Gd2Co17 (R-3m): calculated and measured properties

Density
- calculated, r2SCAN: 9.1 g/cm³
- lab: 8.881 g/cm³ (Th2Zn17 type, X-ray density)
- lab: 8.87 g/cm³ (Th2Zn17 type, single crystal)
- lab: 8.882 g/cm³ (Th2Zn17 type, X-ray density)

Net moment
- calculated, r2SCAN: 0.751 μB/atom
- lab: 0.721 μB (saturation moment per atom, Th2Zn17 type, 4.2 K)

Volume
- calculated, r2SCAN: 12.63 Å³/atom
- lab: 13.01 Å³/atom (diffraction)